| crystal | space group | method | remark | result | experiment |
|---|---|---|---|---|---|
| HfZr$_2$Se$_6$ | P$\bar{3}$m1, #164 | HSE06+D3 | - | highest zone-centre vibrational wavenumber from HSE06, excluding the LO shift 284 cm^-1; relative contribution of the most intense peak to the total infrared intensity at the HSE06 level 65 %; HSE06 integrated intensity of the strongest infrared band 3013 km/mol per formula unit; volume-normalized sum of all IR mode intensities calculated with HSE06 21.83 km/mol per Å³; HSE06 frequency of the most intense IR mode 126 cm^-1 | - |
| iron titanium trioxide (FeTiO$_3$) | P$\bar{1}$, #2 | HSE06 | - | highest zone-centre vibrational wavenumber from HSE06, excluding the LO shift 706 cm^-1; HSE06 Raman efficiency of the most intense line above 50 cm⁻¹ 1649.8 10⁻⁹ per cm and steradian; HSE06 differential Raman cross section per unit volume summed over all non-LO lines above 50 cm⁻¹ 3063.6 10⁻⁹ per cm and steradian; area of the most intense Raman band as a percentage of the total spectral area (HSE06) 54 %; position of the strongest Raman peak (HSE06) 706 cm^-1 | FeTiO3 (ilmenite, R-3): highest zone-centre phonon = 681.7 cm⁻¹ (300 K, Raman spectroscopy) |
| LiCaCl$_3$ | Cmc2$_1$, #36 | HSE06+D3 | - | highest zone-centre vibrational wavenumber from HSE06, excluding the LO shift 410 cm^-1; relative contribution of the most intense peak to the total infrared intensity at the HSE06 level 18 %; HSE06 integrated intensity of the strongest infrared band 217 km/mol per formula unit; volume-normalized sum of all IR mode intensities calculated with HSE06 9.94 km/mol per Å³ | - |
| Ruddlesden-Popper K$_3$Mn$_2$F$_7$ | - | HSE06 | - | highest zone-centre vibrational wavenumber from HSE06, excluding the LO shift 419 cm^-1; HSE06 integrated intensity of the strongest infrared band 720 km/mol per formula unit; volume-normalized sum of all IR mode intensities calculated with HSE06 12.82 km/mol per Å³; relative contribution of the most intense peak to the total infrared intensity at the HSE06 level 29 %; HSE06 frequency of the most intense IR mode 399 cm^-1 | - |
| Cu$_2$Al$_2$TeSe$_3$ | C2, #5 | HSE06 | - | highest zone-centre vibrational wavenumber from HSE06, excluding the LO shift 363 cm^-1; HSE06 differential Raman cross section per unit volume of the most intense peak between 150 and 450 cm⁻¹ 615.9 10⁻⁹ per cm and steradian; HSE06 differential Raman cross section per unit volume summed over all non-LO lines between 150 and 450 cm⁻¹ 1956.4 10⁻⁹ per cm and steradian; Raman area ratio A$_{peak}$/A$_{total}$ (strongest peak within 150–450 cm⁻¹ over full spectrum, HSE06) 28 % | - |
| double perovskite strontium nickel tungstate | I4/m, #87 | HSE06 | - | highest zone-centre vibrational wavenumber from HSE06, excluding the LO shift 872 cm^-1; HSE06 integrated intensity of the strongest infrared band 2789 km/mol per formula unit; volume-normalized sum of all IR mode intensities calculated with HSE06 82.93 km/mol per Å³; relative contribution of the most intense peak to the total infrared intensity at the HSE06 level 27 % | highest zone-centre phonon = 850 cm⁻¹ (powder, Raman) |
| Sr$_8$Bi$_5$I | I$\bar{4}$, #82 | HSE06 | - | highest zone-centre vibrational wavenumber from HSE06, excluding the LO shift 134 cm^-1; HSE06 integrated intensity of the strongest infrared band 724 km/mol per formula unit; volume-normalized sum of all IR mode intensities calculated with HSE06 4.09 km/mol per Å³; relative contribution of the most intense peak to the total infrared intensity at the HSE06 level 33 %; HSE06 frequency of the most intense IR mode 97 cm^-1 | - |
| LiLa4CuO8 | Cmmm | HSE06 | - | highest zone-centre vibrational wavenumber from HSE06, excluding the LO shift 721 cm^-1 | La2Li0.5Cu0.5O4 (alloy, I4/mmm): highest zone-centre phonon = 710 cm⁻¹ (infrared transmission of powder in KBr) |
| Tl3P11 | Cm | HSE06 | relaxed again to a c axis 17% longer than its try's | highest zone-centre vibrational wavenumber from HSE06, excluding the LO shift 494 cm^-1; position of the strongest Raman peak between 150 and 450 cm⁻¹ (HSE06) 398 cm^-1 | - |
| MnTa2O6 | P42/mnm | HSE06 | - | highest zone-centre vibrational wavenumber from HSE06, excluding the LO shift 897 cm^-1; HSE06 integrated intensity of the strongest infrared band 3975 km/mol per formula unit; volume-normalized sum of all IR mode intensities calculated with HSE06 128.56 km/mol per Å³; relative contribution of the most intense peak to the total infrared intensity at the HSE06 level 29 % | - |
| CuBeGaSe3 | Cm | HSE06 | - | highest zone-centre vibrational wavenumber from HSE06, excluding the LO shift 522 cm^-1; HSE06 differential Raman cross section per unit volume of the most intense peak between 150 and 450 cm⁻¹ 1338.5 10⁻⁹ per cm and steradian; HSE06 differential Raman cross section per unit volume summed over all non-LO lines between 150 and 450 cm⁻¹ 2967.9 10⁻⁹ per cm and steradian; Raman area ratio A$_{peak}$/A$_{total}$ (strongest peak within 150–450 cm⁻¹ over full spectrum, HSE06) 37 %; position of the strongest Raman peak between 150 and 450 cm⁻¹ (HSE06) 206 cm^-1 | - |
| MgCr2S4 | Fd-3m | HSE06 | - | highest zone-centre vibrational wavenumber from HSE06, excluding the LO shift 387 cm^-1; HSE06 integrated intensity of the strongest infrared band 1509 km/mol per formula unit; volume-normalized sum of all IR mode intensities calculated with HSE06 18.21 km/mol per Å³; relative contribution of the most intense peak to the total infrared intensity at the HSE06 level 63 %; HSE06 frequency of the most intense IR mode 319 cm^-1 | - |